First-principles data

[PBE+D3(BJ)] BiSbSeTe2 (space group Cm), -1% biaxial strain in the (001) plane: cell volume per atom = 30 A^3/atom
[PBE+D3] zinc monoselenide: cell volume per atom = 23 A^3/atom [observed: volume = 22.55 Å³/atom (diffraction)]
[GGA-PBEsol] RuCo4Ni2 (space group Cm), +1.6% biaxial strain parallel to (010): cell volume per atom = 11 A^3/atom
[GGA-PBE] TaVO5 (space group Pm): cell volume per atom = 13 A^3/atom [observed: TaVO5 (Pnma): volume = 16.19 Å³/atom (diffraction)]